First-principles data

When the (001) surface of AgFeAs in P4/nmm (6.1 Å film) is calculated with GGA-PBE (remark: doubtful), the vacuum work function is 3.53 eV.
We ran GGA-PBE on a thin film exposing the (0001) face of Ru (about 11 Å thick, with Pt for the outermost Ru) and found that its vacuum work function is 5.38 eV.
We ran rSCAN on ordered Si1.5Ge0.5C (010) in No. 9 (15.1 Å film) and found that its vacuum work function is 5.07 eV.
We ran r²SCAN on intermetallic NiAl3 (010) in No. 62 (3.7 Å film) and found that its vacuum work function is 4.21 eV.
We ran DFT-LDA on intermetallic AgAl4 (100) in No. 12 (12.3 Å film) and found that its vacuum work function is 4.28 eV.
When intermetallic CoAuAgGa (110) in No. 99 (8.2 Å film) is calculated with vdW-DF-C09, the vacuum work function is 4.64 eV.
When CuAu-type NaBi (110) (4.8 Å film) is calculated with GGA-PBEsol (remark: doubtful), the vacuum work function is 2.91 eV.
When intermetallic Ni3Sn2Bi2 (001) in No. 12 (10.5 Å film) is calculated with r²SCAN, the vacuum work function is 4.23 eV.
When the (110) surface of FeTi2S2Se2 in C2/m (9.7 Å film) is calculated with GGA-PBE (remark: doubtful), the vacuum work function is 4.75 eV.
When the (11-20) facet of tantalum phosphide (TaP) in No. 187 (13.1 Å film) is calculated with GGA-PBEsol, the vacuum work function is 4.22 eV.
When the (010) surface of HfTiSi4 in Amm2 (7.2 Å film) is calculated with AM05, the vacuum work function is 4.22 eV.
We ran GGA-PBEsol on a sheet of 3R-NbSe2 in R3m (3 layers) and found that its vacuum work function is 5.60 eV. Measurements on NbSe2 (P63/mmc) find a work function of 5.9 eV.
We ran DFT-LDA on the (110) surface of Ni2CuZn in Fm-3m (8.0 Å film) and found that its vacuum work function is 5.08 eV.
When the (100) facet of hafnium germanide (Hf3Ge2) in No. 127 (14.2 Å film) is calculated with r²SCAN, the vacuum work function is 3.90 eV.
We ran PBEsol+SOC on the (0001) surface of trigonal Te in P3121 (13.9 Å film) and found that its vacuum work function is 4.68 eV. Experimentally, Te (P3121) has a work function of 4.73 eV (approximate, photoelectric threshold).
We ran GGA-PBEsol on a thin film exposing the (10-10) face of zirconium germanide (ZrGe) (about 10 Å thick, with Al for the outermost Ge) and found that its vacuum work function is 3.83 eV.
We ran GGA-PBE on AlB2-type TiB2 (11-20) in No. 191 (10.6 Å film) and found that its vacuum work function is 4.70 eV. When TiB2 (P6/mmm) is measured, the work function is 4.19 eV.
When Br incorporated on the S sublattice (Br_{S}) in a sheet of ordered Ta2Se0.5S0.5 (1 in 4) is calculated with PW91 (remark: doubtful), the vacuum work function is 3.77 eV.
We ran GGA-PBE on intermetallic PtNiAl3 (11-20) in No. 156 (6.2 Å film) and found that its vacuum work function is 4.61 eV.
When the (110) surface of AgCuO4 in Imma (6.1 Å film) is calculated with GGA-PBEsol, the vacuum work function is 6.93 eV.
We ran r2SCAN+rVV10 on Sb substituting for Se (3-fold site) in a sheet of Bi2Se3 (16.7% Sb) (remark: doubtful) and found that its vacuum work function is 5.35 eV.
When the (11-20) surface of HfMoCN in P3m1 (9.0 Å film) is calculated with r²SCAN, the vacuum work function is 4.09 eV.
We ran r²SCAN on the (10-10) surface of LaPd2Zn in P63/mmc (3.8 Å film) and found that its vacuum work function is 3.19 eV.
When a (0001) film of Ti (about 9 Å thick, with Nb for the outermost Ti) is calculated with GGA-PBE, the vacuum work function is 4.81 eV.
We ran GGA-PBEsol on Si3CGe2 (100) in No. 44 (7.2 Å film) and found that its vacuum work function is 4.82 eV.
When the (001) facet of VO2(R) (5.7 Å film) is calculated with GGA-PBE, the vacuum work function is 4.90 eV. Experiment gives VO2 (P21/c) a work function of 4.81 eV.
We ran r²SCAN on FeB-type MnB (001) in No. 62 (6.2 Å film) (remark: doubtful) and found that its vacuum work function is 4.50 eV.
We ran AM05 on the (11-20) surface of Cd2NF in R-3m (6.9 Å film) and found that its vacuum work function is 4.20 eV.
We ran DFT-LDA on Ti4Al2CN (10-10) in No. 164 (7.8 Å film) and found that its vacuum work function is 3.87 eV.
We ran GGA-PBEsol on the (010) facet of zirconium arsenide (ZrAs2) in No. 62 (7.3 Å film) and found that its vacuum work function is 4.27 eV.
When intermetallic MnFe (101) in No. 123 (11.9 Å film) is calculated with WC (remark: doubtful), the vacuum work function is 4.92 eV.
We ran GGA-PBEsol on the (11-20) facet of beryllium cobalt gallium germanide (Be2Co4GaGe) in No. 166 (7.7 Å film) and found that its vacuum work function is 4.99 eV.